Calculated properties

We ran SevenNet-l3i5 (machine-learned potential) on TiZnGa in P-6m2 and found that its c<sub>44</sub> is 40.45 GPa, its Voigt-Reuss-Hill Poisson ratio ν<sub>VRH</sub> is 0.369, its isotropic aggregate V<sub>P</sub> is 5.040 km s⁻¹, its transverse wave speed c<sub>T</sub> in a polycrystalline solid is 2.294 km s⁻¹ and its elastic Debye temperature θ<sub>D</sub> is 307.8 K.
We ran PET-OMAD-S (machine-learned potential) on MgPbSSe in R3m and found that its c<sub>44</sub> is 39.60 GPa, its Voigt-Reuss-Hill Poisson ratio ν<sub>VRH</sub> is 0.275, its isotropic aggregate V<sub>P</sub> is 4.012 km s⁻¹, its transverse wave speed c<sub>T</sub> in a polycrystalline solid is 2.236 km s⁻¹ and its elastic Debye temperature θ<sub>D</sub> is 261.2 K.
We ran PET-MAD-S 1.6 (machine-learned potential) on BaAuZn2Sn in I4mm and found that its c<sub>44</sub> is 22.00 GPa, its Voigt-Reuss-Hill Poisson ratio ν<sub>VRH</sub> is 0.337, its isotropic aggregate V<sub>P</sub> is 3.248 km s⁻¹, its transverse wave speed c<sub>T</sub> in a polycrystalline solid is 1.610 km s⁻¹ and its elastic Debye temperature θ<sub>D</sub> is 185.7 K.
When Ca2PdCu in Fm-3m is calculated with DFT (PBEsol), the c<sub>44</sub> is 28.07 GPa, the direction-averaged Drude plasma frequency is 5.671 eV, the orientationally averaged ρλ figure of merit is 12.14 10⁻¹⁶ Ω m², the Voigt-Reuss-Hill Poisson ratio ν<sub>VRH</sub> is 0.295, the isotropic aggregate V<sub>P</sub> is 4.180 km s⁻¹ and the transverse wave speed c<sub>T</sub> in a polycrystalline solid is 2.254 km s⁻¹.
When InScAl<sub>3</sub>N<sub>5</sub> in R3m is calculated with PET-MAD-S 1.6 (machine-learned potential), the c<sub>44</sub> is 46.20 GPa, the Voigt-Reuss-Hill Poisson ratio ν<sub>VRH</sub> is 0.310, the isotropic aggregate V<sub>P</sub> is 8.012 km s⁻¹, the transverse wave speed c<sub>T</sub> in a polycrystalline solid is 4.202 km s⁻¹ and the elastic Debye temperature θ<sub>D</sub> is 607.5 K.
When Ba<sub>2</sub>NiZnAs<sub>2</sub> in P-6m2 is calculated with PET-OMat-S (machine-learned potential), the c<sub>44</sub> is 25.35 GPa, the Voigt-Reuss-Hill Poisson ratio ν<sub>VRH</sub> is 0.239, the isotropic aggregate V<sub>P</sub> is 3.701 km s⁻¹, the transverse wave speed c<sub>T</sub> in a polycrystalline solid is 2.168 km s⁻¹ and the elastic Debye temperature θ<sub>D</sub> is 240.9 K.
We ran MACE-MPA-0 (machine-learned potential) on TiVC2 in P63/mmc and found that its c<sub>44</sub> is 209.6 GPa, its Voigt-Reuss-Hill Poisson ratio ν<sub>VRH</sub> is 0.253, its isotropic aggregate V<sub>P</sub> is 10.43 km s⁻¹, its transverse wave speed c<sub>T</sub> in a polycrystalline solid is 5.995 km s⁻¹ and its elastic Debye temperature θ<sub>D</sub> is 936.9 K.
When HfZr3Pd2 in P4mm is calculated with PET-OMat-S (machine-learned potential), the c<sub>44</sub> is 55.86 GPa, the Voigt-Reuss-Hill Poisson ratio ν<sub>VRH</sub> is 0.346, the isotropic aggregate V<sub>P</sub> is 4.346 km s⁻¹, the transverse wave speed c<sub>T</sub> in a polycrystalline solid is 2.108 km s⁻¹ and the elastic Debye temperature θ<sub>D</sub> is 259.8 K.
We ran MACE-MPA-0 (machine-learned potential) on HfZrO in P3m1 and found that its c<sub>44</sub> is 77.65 GPa, its Voigt-Reuss-Hill Poisson ratio ν<sub>VRH</sub> is 0.323, its isotropic aggregate V<sub>P</sub> is 5.213 km s⁻¹, its transverse wave speed c<sub>T</sub> in a polycrystalline solid is 2.666 km s⁻¹ and its elastic Debye temperature θ<sub>D</sub> is 354.6 K.
When PdPtBr<sub>6</sub> in R-3 is calculated with DFT (PBEsol), the c<sub>44</sub> is 8.27 GPa, the Voigt-Reuss-Hill Poisson ratio ν<sub>VRH</sub> is 0.371, the isotropic aggregate V<sub>P</sub> is 2.820 km s⁻¹, the transverse wave speed c<sub>T</sub> in a polycrystalline solid is 1.276 km s⁻¹ and the elastic Debye temperature θ<sub>D</sub> is 147.9 K.
When Mo<sub>2</sub>Co in I4/mcm is calculated with PET-OMat-S (machine-learned potential), the c<sub>44</sub> is 106.3 GPa, the Voigt-Reuss-Hill Poisson ratio ν<sub>VRH</sub> is 0.331, the isotropic aggregate V<sub>P</sub> is 6.074 km s⁻¹, the transverse wave speed c<sub>T</sub> in a polycrystalline solid is 3.054 km s⁻¹ and the elastic Debye temperature θ<sub>D</sub> is 423.2 K.
When In<sub>2</sub>Ga<sub>2</sub>S<sub>3</sub>Te in P3m1 is calculated with MACE-MPA-0+D3(BJ) (machine-learned potential), the c<sub>44</sub> is 15.37 GPa and the Voigt-Reuss-Hill Poisson ratio ν<sub>VRH</sub> is 0.261.
When Y<sub>3</sub>CuPbS<sub>7</sub> in P6<sub>3</sub> is calculated with PET-MAD-S 1.6 (machine-learned potential), the c<sub>44</sub> is 27.28 GPa, the Voigt-Reuss-Hill Poisson ratio ν<sub>VRH</sub> is 0.318, the isotropic aggregate V<sub>P</sub> is 4.466 km s⁻¹, the transverse wave speed c<sub>T</sub> in a polycrystalline solid is 2.307 km s⁻¹ and the elastic Debye temperature θ<sub>D</sub> is 275.5 K.
We ran PET-OMAD-S (machine-learned potential) on Nb<sub>2</sub>MoAl in P4<sub>2</sub>/mmc and found that its c<sub>44</sub> is 62.03 GPa, its Voigt-Reuss-Hill Poisson ratio ν<sub>VRH</sub> is 0.307, its isotropic aggregate V<sub>P</sub> is 5.766 km s⁻¹, its transverse wave speed c<sub>T</sub> in a polycrystalline solid is 3.042 km s⁻¹ and its elastic Debye temperature θ<sub>D</sub> is 400.0 K.
We ran DFT (PBEsol) on Cu in Fm-3m and found that its c<sub>44</sub> is 91.67 GPa, its Voigt-Reuss-Hill Poisson ratio ν<sub>VRH</sub> is 0.341, its isotropic aggregate V<sub>P</sub> is 5.110 km s⁻¹, its transverse wave speed c<sub>T</sub> in a polycrystalline solid is 2.511 km s⁻¹ and its elastic Debye temperature θ<sub>D</sub> is 373.4 K. In the lab, Cu (Fm-3m) shows a C44 of 75.4 GPa (at room temperature, by averaging published measurements, on single crystals), a Poisson's ratio of 0.343 (annealed), a longitudinal speed of sound of 4759 m/s, or 4.759 km/s (annealed), a transverse speed of sound of 2320 m/s (A1 (fcc)) and a Debye temperature of 343 K (low-temperature value).
We ran PET-OMat-S (machine-learned potential) on NbPd in P4/nmm and found that its c<sub>44</sub> is 85.91 GPa and its Voigt-Reuss-Hill Poisson ratio ν<sub>VRH</sub> is 0.388.